Computed values

formula, space group, case, theory, remark, result, lab value
TiNbMo2, C2/m, +4.5% shear deformation between [001] and [010], PET-OMat-S (machine-learned potential), -, total energy per atom referenced to zero strain 5.690 meV per atom; shear stress σs 2.506 GPa, -
Sr2TiSnO6, P4/mmm, "ε_[100] = +1%, uniaxial", PBEsol, -, total energy per atom referenced to zero strain 0.900 meV per atom; uniaxial stress (tension positive) 2.484 GPa, -
Pb4SnS2Te3, C2/m, -, r2SCAN, doubtful: the gap is so narrow that the bands may be inverted, harmonic average of the effective mass of holes over crystal directions 0.094 mₑ, -
SrPbTi2O6, Pmm2, "ε_[010] = +1.2%, uniaxial", SevenNet-l3i5 (machine-learned potential), -, total energy per atom referenced to zero strain 0.717 meV per atom; uniaxial stress (tension positive) 1.377 GPa, -
PdNi, P-3m1, ε_biax = -2% in the (0001) plane, MEAM (force field), -, total energy per atom referenced to zero strain 13.37 meV per atom; average in-plane stress (σxx + σyy)/2 (tensile > 0) -8.670 GPa, -
ordered Sn0.5Si0.25Ge0.25Se2, Pmmm, -, MACE-MPA-0 (machine-learned potential), -, formation enthalpy 0.0 eV per atom, -
Si8C3Ge5, Cm, ε_biax = +2.4% in the (001) plane, PBEsol, -, "near-Fermi-level density of states (DOS, window half-width ≈ 0.4 eV) 0.143 states/eV per atom; average in-plane stress (σxx + σyy)/2 (tensile > 0) 3.334 GPa", -
MnFeCo3Ni3, R-3m, ε_biax = -1.5% in the (0001) plane, PBEsol, -, a-axis lattice constant 4.853 Å; lattice parameter c 12.27 Å; ρ_calc 9.235 g/cm³; average nearest-neighbor distance 2.426 Å; minimum distance from Co to its nearest neighbors 2.426 Å; distance from Co to its farthest first-shell neighbor 2.478 Å, -
ordered Si0.5Ge0.5, I-4m2, -, MACE-MPA-0 (machine-learned potential), -, formation enthalpy 0.0 eV per atom, -
GeSi7, Pm, -1.2% uniaxial strain along [001], B3PW91, -, calculated band-gap energy 1.4 eV, -
BaPbH6, R-3m, under an applied pressure of 12 GPa, PBEsol, -, dilatation ΔV/V -19.80 %, -
ScCu2, I4/mmm, ε_biax = -1.6% in the (001) plane, PET-MAD-S 1.6 (machine-learned potential), -, total energy per atom referenced to zero strain 3.353 meV per atom; average in-plane stress (σxx + σyy)/2 (tensile > 0) -2.265 GPa, -
L12 ScAl3, Pm-3m, +1.5% biaxial strain in the (001) plane, r2SCAN, -, lowest q = 0 optical phonon frequency ν_opt (minus sign if imaginary) 227.8 cm-1, -
NbAl, Cmmm, -, r2SCAN, -, cell volume per atom 17 Å³ per atom, -
Ge2BiSbTe5, Cm, -, r2SCAN, -, a-axis lattice constant 13.66 Å; b lattice parameter 6.118 Å; lattice parameter c 9.654 Å; ρ_calc 6.274 g/cm³; average nearest-neighbor distance 2.815 Å; conventional-cell β 133.1 °, -
Mn2OS, P-6m2, under an applied pressure of 10 GPa, MACE-MPA-0 (machine-learned potential), -, cell volume per atom 14 Å³ per atom, -
In2GaPAs2, Imm2, "biaxially strained by +1.5% in the (100) plane, cell otherwise fixed", MACE-MPA-0 (machine-learned potential), without LO-TO splitting, highest-frequency Γ mode without LO–TO splitting 297 cm-1, -
MoSeTe, P-6m2, -, HSE06@PBE, -, calculated min. direct gap 1.073 eV, -
ordered GaSb0.25As0.5P0.25, P-42m, "biaxially strained by +3% in the (001) plane, cell otherwise fixed", PBEsol, -, total energy per atom referenced to zero strain 18.29 meV per atom; average in-plane stress (σxx + σyy)/2 (tensile > 0) 3.898 GPa, -
Ti7NbN8, C2/m, -, PBEsol, -, "near-Fermi-level density of states (DOS, window half-width ≈ 0.4 eV) 0.415 states/eV per atom", -
ZrTi3O8, Pm, +1% uniaxial strain along [100], PBEsol, -, calculated band-gap energy 2.9 eV, -
BeCd3S2Se2, P3m1, -, PW91, -, harmonic average of the effective mass of holes over crystal directions 0.355 mₑ, -
ordered Mg0.25Zn0.75O, P3m1, ε_biax = -2.4% in the (0001) plane, PET-OMAD-S (machine-learned potential), -, total energy per atom referenced to zero strain 9.506 meV per atom; average in-plane stress (σxx + σyy)/2 (tensile > 0) -5.288 GPa, -
W2IrPt, Pmm2, -, PBEsol, -, formation enthalpy -0.3 eV per atom, -
Li2MgNb2O7, I4/mmm, -, PBE, -, calculated band-gap energy 1.5 eV, -
ordered WS1.5Se0.5, P3m1, -, GFN1-xTB (tight binding), -, cell volume per atom 17 Å³ per atom, -
Cd3In2GeO8, Cm, ε_biax = -1.5% in the (001) plane, PBE+D3, -, calculated band-gap energy 0.5 eV, -
H2NiSO5, C2/c, -, PBE, -, cell volume per atom 10 Å³ per atom, "volume = 9.50 Å³/atom (193 K, diffraction)"
chalcopyrite MgSiN2, -, -, PBEsol, without LO-TO splitting, highest-frequency Γ mode without LO–TO splitting 868 cm-1, "MgSiN2 (wurtzite-derived orthorhombic, Pna21): highest zone-centre phonon = 1026 cm⁻¹ (powder, Raman)"
CuO, Cmce, ε_biax = -2.4% in the (001) plane, LDA, -, "near-Fermi-level density of states (DOS, window half-width ≈ 0.2 eV) 0.799 states/eV per atom", -
InAlCO, P3m1, ε_biax = +1.2% in the (0001) plane, PBEsol, -, out-of-plane strain normal to (0001) -1.031 %, -
Ga3PAs2, P6_3mc, ε_biax = +0.8% in the (10-10) plane, LAK, -, harmonic average of the effective mass of holes over crystal directions 0.215 mₑ, -